PBEsol gives rutile GeO2 (P42/mnm, No. 136) a unit cell dimension a of 4.426 Å, a c-axis length of 2.887 Å, a crystal density of 6.144 g/cm^3, a mean nearest-neighbour (NN) spacing of 1.885 Å and a shortest Ge nearest-neighbor distance of 1.885 Å. Experiment gives it a = 4.396 Å (298 K, X-ray powder diffraction) and a density of 6.24 g/cm³ (tetragonal).
PBEsol gives trigonal GaScYN3 (P3m1, No. 156) (-2.25% biaxial strain in the (0001) plane) a unit cell dimension a of 3.158 Å, a c-axis length of 7.777 Å, a crystal density of 6.071 g/cm^3, a mean nearest-neighbour (NN) spacing of 2.210 Å, a shortest Ga–neighbor distance in the first coordination shell of 2.153 Å and a longest Ga–neighbour distance in the first coordination sphere of 2.181 Å.
PBEsol gives hexagonal VB2 a unit cell dimension a of 2.984 Å, a c-axis length of 2.986 Å, a crystal density of 5.233 g/cm^3, a mean nearest-neighbour (NN) spacing of 1.908 Å and a mean interatomic distance between vanadium and its 12 nearest neighbouring atoms of 2.280 Å. When VB2 (P6/mmm) is measured, a = 3.001, c = 3.061 Å (AlB2 type) and the density is 5.05 g/cm³.
r2SCAN gives hexagonal ZnKP (P63/mmc, No. 194) a unit cell dimension a of 4.060 Å, a c-axis length of 10.16 Å, a crystal density of 3.102 g/cm^3 and a mean nearest-neighbour (NN) spacing of 2.715 Å. In experiments on it, a = 4.09, c = 10.14 Å (diffraction).
PBEsol predicts that K2S (Fm-3m) (at 1.5 GPa) has a unit cell dimension a of 7.158 Å, a crystal density of 1.996 g/cm^3, a mean nearest-neighbour (NN) spacing of 3.100 Å, a shortest K–neighbor distance in the first coordination shell of 3.100 Å, a longest K–neighbour distance in the first coordination sphere of 3.100 Å and a dilatation ΔV/V of -6.128 %. Experimentally, K2S (anti-fluorite, Fm-3m) at ambient pressure has a = 7.406 Å (298 K). Experimentally, K2S (fluorite, Fm-3m) at ambient pressure has a density of 1.81 g/cm³ (pycnometric).
PBEsol predicts that trigonal AlIn2N3 (P-3m1, No. 164) (+1.2% uniaxial strain along [0001]) has a unit cell dimension a of 3.141 Å, a c-axis length of 7.892 Å, a crystal density of 7.356 g/cm^3, a mean nearest-neighbour (NN) spacing of 2.206 Å, a shortest N–neighbor distance in the first coordination shell of 2.125 Å and a longest N–neighbour distance in the first coordination sphere of 2.318 Å.
PBEsol predicts that InN (-2.4% biaxial strain in the (0001) plane) has a unit cell dimension a of 3.456 Å, a c-axis length of 5.828 Å, a crystal density of 7.099 g/cm^3, a mean nearest-neighbour (NN) spacing of 2.135 Å, a shortest In–neighbor distance in the first coordination shell of 2.135 Å and a longest In–neighbour distance in the first coordination sphere of 2.153 Å. Measurements on unstrained InN (hexagonal, P63mc) find a = 3.548 Å. Measurements on unstrained InN (wurtzite, P63mc) find a density of 6.88 g/cm³ (300 K).
PBEsol predicts that InTi2N MAX phase has a unit cell dimension a of 3.053 Å, a c-axis length of 13.89 Å, a crystal density of 6.652 g/cm^3 and a mean nearest-neighbour (NN) spacing of 2.297 Å. Experiment gives it a = 3.07, c = 13.97 Å (hexagonal) and a density of 6.54 g/cm³ (theoretical density from lattice parameters).
PBEsol gives AlAs (-2% uniaxial strain along [111]) a unit cell dimension a of 5.661 Å, a crystal density of 3.733 g/cm^3, a mean nearest-neighbour (NN) spacing of 2.437 Å, a shortest Al–neighbor distance in the first coordination shell of 2.437 Å, a longest Al–neighbour distance in the first coordination sphere of 2.456 Å and a mean transverse strain ε_trans of 0.444 %. Measurements on unstrained AlAs (zincblende, F-43m) find a = 5.661 Å (298 K) and a density of 3.76 g/cm³.
PBEsol predicts that α-Hf has a unit cell dimension a of 3.156 Å, a c-axis length of 4.989 Å, a crystal density of 13.78 g/cm^3, a mean nearest-neighbour (NN) spacing of 3.089 Å and a mean interatomic distance between hafnium and its 12 nearest neighbouring atoms of 3.123 Å. As measured, Hf (P63/mmc) has a = 3.19, c = 5.05 Å (hcp) and a density of 13.28 g/cm³ (298 K, from structural data).
PBEsol predicts that rhombohedral AlBP2 (R3m, No. 160) (+2% uniaxial strain along [11-20]) has a unit cell dimension a of 3.513 Å, a c-axis length of 17.82 Å, a crystal density of 2.578 g/cm^3, a mean nearest-neighbour (NN) spacing of 2.077 Å, a shortest B–neighbor distance in the first coordination shell of 1.966 Å and a longest B–neighbour distance in the first coordination sphere of 2.139 Å.
PBEsol gives NaCl-type HfC (at 16 GPa) a unit cell dimension a of 4.519 Å, a crystal density of 13.71 g/cm^3, a mean nearest-neighbour (NN) spacing of 2.260 Å, a shortest Hf–neighbor distance in the first coordination shell of 2.260 Å, a longest Hf–neighbour distance in the first coordination sphere of 2.260 Å and a dilatation ΔV/V of -5.598 %. Experimentally, HfC (Fm-3m) at ambient pressure has a = 4.64 Å. Experimentally, HfC (rocksalt, Fm-3m) at ambient pressure has a density of 12.3 g/cm³ (298 K).
PBEsol gives wurtzite ZnO (P63mc) (+0.75% uniaxial strain along [0001]) a unit cell dimension a of 3.223 Å, a c-axis length of 5.255 Å, a crystal density of 5.717 g/cm^3, a mean nearest-neighbour (NN) spacing of 1.971 Å, a shortest Zn–neighbor distance in the first coordination shell of 1.971 Å and a longest Zn–neighbour distance in the first coordination sphere of 1.978 Å. Experimentally, unstrained ZnO (hexagonal, P63mc) has a density of 5606 kg/m³, or 5.606 g/cm³ (293 K). Experimentally, unstrained ZnO (zincite, P63mc) has a = 3.25, c = 5.19 Å.
PBEsol gives α-Ta2C (P-3m1, No. 164) (-1.2% biaxial strain in the (0001) plane) a unit cell dimension a of 3.058 Å, a c-axis length of 4.957 Å, a crystal density of 15.47 g/cm^3, a mean nearest-neighbour (NN) spacing of 2.167 Å, a shortest C–neighbor distance in the first coordination shell of 2.167 Å and a longest C–neighbour distance in the first coordination sphere of 2.167 Å. Experimentally, unstrained Ta2C (P-3m1) has a density of 15.1 g/cm³ (298 K). Experimentally, unstrained Ta2C (anti-CdI2 type, P-3m1) has a = 3.104, c = 4.939 Å (neutron powder diffraction).
PBEsol predicts that RhTe (P63/mmc) has a unit cell dimension a of 4.011 Å, a c-axis length of 5.594 Å, a crystal density of 9.822 g/cm^3 and a mean nearest-neighbour (NN) spacing of 2.705 Å. As measured, it has a = 3.99, c = 5.66 Å (NiAs type, X-ray diffraction).
r2SCAN gives tetragonal HfTi3CN3 (P4mm, No. 99) a unit cell dimension a of 3.072 Å, a c-axis length of 8.721 Å, a crystal density of 7.587 g/cm^3 and a mean nearest-neighbour (NN) spacing of 2.105 Å.